Q: What does r2SCAN meta-GGA give for NiTiTe2 (P-3m1)?
A: The average volume per atom is 21 Å³/atom.

Q: What does r2SCAN meta-GGA give for hexagonal Ni5Ge3 (P63/mcm, no. 193)?
A: The average volume per atom is 12 Å³/atom.

Q: What does r2SCAN+rVV10 give for triclinic CsSbTe4 (P-1, no. 2)?
A: The average volume per atom is 40 Å³/atom.

Q: What does HSE06 hybrid DFT give for Al6TeO12 (C2/m)?
A: The average volume per atom is 10 Å³/atom.

Q: What does DFT (PBEsol) give for tetragonal Zr2Ge (I4/mcm, no. 140)?
A: The average volume per atom is 19 Å³/atom.

Q: What does r2SCAN+rVV10 give for monazite-type calcium sulfate?
A: The average volume per atom is 12 Å³/atom.
As measured, CaSO4 (Cmcm) has a volume of 12.76 Å³/atom (diffraction).

Q: What does HSE06 hybrid DFT give for monoclinic Pt2GeP2S (Pc, no. 7)?
A: The average volume per atom is 16 Å³/atom.

Task: estimate the r2SCAN meta-GGA result for tetragonal ZnNiLuSi2 (I-4m2, no. 119).
Answer: average volume per atom 15 Å³/atom

Task: estimate the r2SCAN meta-GGA result for orthorhombic Tc2Y (Pnma, no. 62).
Answer: average volume per atom 18 Å³/atom
In experiments on Tc2Y (P63/mmc), the volume is 18.43 Å³/atom (diffraction).

Task: estimate the r2SCAN+rVV10 result for trigonal GaMg2SbTe2 (P3m1, no. 156).
Answer: average volume per atom 32 Å³/atom

Q: What does r2SCAN+rVV10 give for monoclinic ScYBr4Cl2 (C2/m, no. 12)?
A: The average volume per atom is 30 Å³/atom.

Q: What does r2SCAN meta-GGA give for BaSrTh2V4O12 (Pm)?
A: The average volume per atom is 12 Å³/atom.

Task: estimate the vdW-DF-cx result for Hg4Zn (I4/mmm).
Answer: average volume per atom 22 Å³/atom

Task: estimate the r2SCAN meta-GGA result for Li2PbMg3O6 (C2/m).
Answer: average volume per atom 10 Å³/atom

Task: estimate the r2SCAN meta-GGA result for tetragonal SnCuPd2 (P4/mmm, no. 123).
Answer: average volume per atom 15 Å³/atom

Task: estimate the r2SCAN meta-GGA result for rhombohedral Sc5S4Cl2 (R-3m, no. 166).
Answer: average volume per atom 19 Å³/atom

Q: What does B3LYP give for cubic germanium dioxide (Pn-3m, no. 224)?
A: The average volume per atom is 11 Å³/atom.
When GeO2 (P42/mnm) is measured, the volume is 9.22 Å³/atom (diffraction).

Task: estimate the r2SCAN meta-GGA result for triclinic Re2Mo10ThPbSe6S10 (P-1, no. 2).
Answer: average volume per atom 20 Å³/atom

Q: What does r2SCAN meta-GGA give for tetragonal ZnAg3Pd2 (P4/mmm, no. 123)?
A: The average volume per atom is 16 Å³/atom.

Q: What does r2SCAN+rVV10 give for CsLiBe2I6 (P1)?
A: The average volume per atom is 35 Å³/atom.

Task: estimate the r2SCAN meta-GGA result for orthorhombic BeHf2Si (Amm2, no. 38).
Answer: average volume per atom 16 Å³/atom

Q: What does r2SCAN meta-GGA give for orthorhombic Ir8V2Nb3Ta3Ge8 (Pmm2, no. 25)?
A: The average volume per atom is 17 Å³/atom.

Task: estimate the HSEsol result for orthorhombic Cd4Se3S (Pmn21, no. 31).
Answer: average volume per atom 27 Å³/atom

Q: What does r2SCAN meta-GGA give for hexagonal Re4TiN3 (P63/mmc, no. 194)?
A: The average volume per atom is 11 Å³/atom.